[DFT-PBEsol] Pb2Nb2O3(SeO3)4 (space group C2/c, No. 15): V/N = 15.6 Å³ per atom; vs lab value: volume 15.45 Å³/atom (293 K, diffraction)
[vdW-DF2] cubic nickel chromite: V/N = 11.0 Å³ per atom; vs lab value: volume 10.24 Å³/atom (302 K, diffraction)